## zinc-blende InP, (110)-plane biaxial strain: -1%
r²SCAN0 results
atomic volume: 25 Å³ per atom
measured: unstrained InP (F-43m): volume = 25.41 Å³/atom (diffraction)

## LiScAuTl (space group F-43m)
DFT (PBEsol) results
atomic volume: 18 Å³ per atom

## Al3BAs4 (space group Pmm2)
DFT (r2SCAN) results
atomic volume: 20 Å³ per atom

## ZnGePAs (space group R3m)
DFT (r2SCAN) results
atomic volume: 21 Å³ per atom